Simulation summary

## CuGeSiP3 in P1, Cm order with 71% unlike pairs
r²SCAN results
volume: 18.4 Å³/atom

## IrAlO4 in I41md, +1% uniaxial strain along [110]
r²SCAN results
lattice constant a: 6.282 Å
lattice constant c: 5.972 Å
density: 7.983 g/cm³
mean distance to the nearest neighbour: 1.891 Å
shortest distance from Ir to its first shell of neighbours: 1.922 Å
longest distance from Ir to its first shell of neighbours: 1.980 Å

## monoclinic Cr2Mn in C2/m, (010) in-plane biaxial strain of +3%, no out-of-plane cell relaxation
GGA-PBEsol results
calculated band gap: 0.00 eV

## cubic Nb6GaGe in Pm-3
SCAN results
density of states within about 0.2 eV of the Fermi level: 1.360 states/eV per atom

## tetragonal TaW6Co in P4/mmm
GGA-PBEsol results
volume: 15.4 Å³/atom

## orthorhombic V3B4 in Immm
EV93 results
density of states within about 0.2 eV of the Fermi level: 0.409 states/eV per atom

## tetragonal RuRhNi3Al5 in P4mm
r²SCAN results
formation energy: -0.80 eV/atom

## rhombohedral AcCuF6 in R-3m
HSE results
remark: not the ground state
volume: 12.7 Å³/atom

## tetragonal XeF2 in I4/mmm, external pressure of 2 GPa
HSE06+D3 results
lattice constant a: 4.117 Å
lattice constant c: 6.994 Å
density: 4.742 g/cm³
mean distance to the nearest neighbour: 1.994 Å
shortest distance from Xe to its first shell of neighbours: 1.994 Å
longest distance from Xe to its first shell of neighbours: 1.994 Å
experimental value: XeF2 (I4/mmm) at ambient pressure: a = 4.315, c = 6.99 Å (diffraction); XeF2 (tetragonal, I4/mmm) at ambient pressure: density = 4.32 g/cm³ (calculated from crystal structure)

## monoclinic Li2SnTe3 in Cc
SevenNet-0 (machine-learned potential) results
shear modulus (Hill average): 6.45 GPa
Young's modulus (Hill average): 17.24 GPa
highest zone-centre vibration of the computed cell: 275.6 cm⁻¹
energy relative to the Imm2 order: 1.944 meV/atom
Poisson's ratio (Hill average): 0.337
longitudinal speed of sound in a polycrystal: 2.449 km/s

## orthorhombic MgLa2O4 in Cmce
HSEsol results
calculated band gap: 4.78 eV

## TaHg5 in P4/mmm
SevenNet-l3i5 (machine-learned potential) results
remark: doubtful: it relaxed to a cell whose proportions differ from the given one's by over 8%; without LO-TO splitting
highest zone-center phonon: 116 cm-1

## rhombohedral Sn7C2Si5 in R3m
PET-OMAD-S (machine-learned potential) results
formation energy: 0.43 eV/atom

## tetragonal BaSrFe2O6 in P4/mmm, spin-parallel state
GGA-PBEsol results
magnetic moment: 0.68 μB/atom

## hexagonal Au2InBi2 in P63/mmc
PET-OMat-S (machine-learned potential) results
volume: 27.1 Å³/atom

## orthorhombic TaTiV5Pd in Immm
PET-OMat-S (machine-learned potential) results
remark: without LO-TO splitting
highest zone-center phonon: 263 cm-1